Calculations on Ga3O3(PO4) in R3m with r²SCAN+rVV10 yield a depth of the hole polaron level of 2.29 eV and an E_ST (hole) of 0.875 eV. Calculations on face-centered cubic yttrium (NM calculation) with r²SCAN+rVV10 yield an E_form of 0.1 eV per atom. With r2SCAN meta-GGA, we obtain for the (11-24) surface of NiAs-type CrSb in P63/mmc a surface energy of 1.0 J/m^2. Calculations on the V_N^{0} defect in Li2SnN2 in I-42d, tetragonal with r2SCAN meta-GGA yield a change in total supercell magnetisation on introducing a vacancy of 1 μB. Calculations on Ba4CeO6 in R-3c, rhombohedral with r²SCAN+rVV10 yield a G-modulus of 32 GPa and an E-modulus of 86 GPa. With r²SCAN+rVV10, we obtain for SnGeTe2 in R3m, rhombohedral (NM calculation) an E_form of -0.1 eV per atom. With r²SCANh, we obtain for Zn8Al15BO32 in R-3m, rhombohedral a computed electronic band gap of 5.7 eV. Calculations on calcium titanate (CaTiO3) in R3c, rhombohedral with HSE06 hybrid DFT yield a computed E_g (direct) of 4.49 eV. In experiments on CaTiO3 (orthorhombic perovskite, Pnma), the smallest direct gap is 3.5 eV (Gamma-Gamma, approximate). Calculations on the Sc7Ir2S2(010) surface in Imm2, orthorhombic with r2SCAN meta-GGA yield a surface energy of 1.0 J/m^2. Calculations on the Co_i defect in SnGe2Si in I-42d, tetragonal with r²SCAN, against HSE06's band edges yield a donor level below the CBM of 0.43 eV, an acceptor level above the VBM of 0.73 eV and an ionisation energy of the defect's deepest level with respect to the closer band edge of 0.43 eV. Calculations on stannite-type Cu2HgGeTe4 with HSEsol yield a computed E_g (direct) of 0.45 eV, a computed energy gap including spin-orbit interaction of 0.17 eV and a mass density of 6.81 g/cm3. In the lab, Cu2HgGeTe4 (I-42m) shows a density of 6.743 g/cm³ (tetragonal, calculated from X-ray cell). Calculations on the Cu2MgGeTe4(001) surface in I-42m, tetragonal with RPBE (remark: relaxed again to a volume 8% larger than its try's) yield an energy of carbon adsorption with the revised Perdew–Burke–Ernzerhof (RPBE) functional of 4.68 eV. With r2SCAN meta-GGA, we obtain for the Zr6Sb2N(100) surface in C2/m, monoclinic a surface energy of 1.6 J/m^2. Calculations on the Se_i defect in TiPtSi in Pnma, orthorhombic with r2SCAN meta-GGA yield a lattice volume expansion due to a single selenium interstitial of 28.4 Å^3 and a change in total magnetization of the cell upon insertion of one Se atom of 0.00 μB. Calculations on Mg2MnWO6 in P21/c with HSE06 hybrid DFT yield a computed E_g (direct) of 2.70 eV. Calculations on the (210) surface of Ti2NbPd in Fm-3m with r2SCAN meta-GGA yield a surface energy of 2.2 J/m^2. Calculations on the HfTe(10-11) surface in R-3m, rhombohedral with r²SCAN+rVV10 yield a surface energy of 0.1 J/m^2. With r2SCAN meta-GGA, we obtain for the NbSi(101) surface in Cmcm, orthorhombic a surface energy of 1.4 J/m^2. Calculations on the Er5Sc2Pd2Sn2(011) surface in Imm2, orthorhombic with r2SCAN meta-GGA yield a surface energy of 0.9 J/m^2. Calculations on Cd4BeSe5 in I-4, tetragonal with an optimally tuned hybrid with spin-orbit coupling yield a computed electronic band gap of 2.4 eV. With a hybrid's calculation of manganese's light (HSE06 ΔSCF on r²SCAN+U's structure, scaled to measurement), we obtain for ZnPtO3 in R-3, rhombohedral (remark: relaxed in a mixed state, so perhaps too high) a photon energy of Mn(II) emission of 1.521 eV. With r2SCAN meta-GGA, we obtain for Y2SbSe in Pmmn a G-modulus of 43 GPa and an E-modulus of 108 GPa. With r2SCAN meta-GGA, we obtain for SrPt2Bi2 in P21/m (remark: with spin-orbit coupling) a decomposition energy ΔE_d (compound minus competing phases) of 43 meV/atom. With r2SCAN meta-GGA, we obtain for Hf36Ni in P-3m1, trigonal (NM calculation) an E_form of 0.0 eV per atom. With r2SCAN meta-GGA, we obtain for YInTe2 in R-3m, rhombohedral an E_form of -1.2 eV per atom. With r2SCAN meta-GGA, we obtain for copper vanadium selenide (Cu3VSe4) in P-43m, cubic a G-modulus of 24 GPa and an E-modulus of 59 GPa. With r²SCAN+rVV10, we obtain for the (001) surface of La5InSe4 in I4/m a work function φ of 2.8 eV. With r2SCAN meta-GGA, we obtain for the (10-10) surface of benitoite (BaTiSi3O9) (remark: may be polar) a surface energy of 1.4 J/m^2. Calculations on IrO2 in Pa-3 with r²SCAN+rVV10 yield a magnetization M of 0.2 μ_B/atom. With r²SCAN+rVV10, we obtain for AgMg2InS4 in I-42m, tetragonal a volume of 23 Å^3/atom. With r2SCAN meta-GGA, we obtain for the (011) surface of LiBaN in Pnma a surface energy of 0.4 J/m^2. With r²SCAN+rVV10, we obtain for the RhCd8In15Ge8As32(11-1) surface in P1, triclinic a surface energy of 0.7 J/m^2.